Simulation summary

According to PET-OMat-S (machine-learned potential), the (110) surface plane of magnesium ruthenium cobalt silicide (MgRuCoSi) (F-43m, No. 216) (t_film = 6.2 Å) has a surface energy of 1.53 J/m².
At the DFT-PBEsol level, Co replacing Ir in intermetallic RuIr3 (Pm-3m, No. 221) (1-in-24 replacement) shows a density of states within about 0.4 eV of the Fermi level of 0.909 states/eV per atom, a spin polarisation near the Fermi level of -0.53 %, a net spin moment of the cell of 1.415 μB and a largest spin moment on one atom of 1.074 μB.
At the SOGGA level, niobium cobalt silicide (NbCoSi) (P4/nmm, No. 129) shows a density of states within about 0.4 eV of the Fermi level of 0.558 states/eV per atom.
At the PBEsol+DMFT level, intermetallic CrRh5 (Cmmm, No. 65) shows a largest lasting moment of a d shell in the paramagnet of 1.375 μB, a largest instantaneous moment of a d shell of 2.537 μB and a mass enhancement of the quasiparticles of 1.734.
At the B3LYP level, scandium cobalt bromide (Sc7CoBr12) (R-3, No. 148) shows a calculated widest gap near the Fermi level of 1.898 eV and a calculated gap between filled and empty levels of 1.067 eV.
At the PBEsol+DMFT level, Ga2CoIr2FeHf2 (P-4m2, No. 115) shows a largest lasting moment of a d shell in the paramagnet of 0.625 μB and a largest instantaneous moment of a d shell of 1.704 μB.
At the hybrid DFT (HSE06) level, the (100) surface plane of intermetallic Rh4NiZn (C2/m, No. 12) (t_film = 13.0 Å) shows a work function of 4.84 eV.
In experiments on EuPtGe (P213), the volume is 23.38 Å³/atom (diffraction). At the MACE-MPA-0 (machine-learned potential) level, EuPtGe (P213) shows a volume of 23.9 Å³ per atom.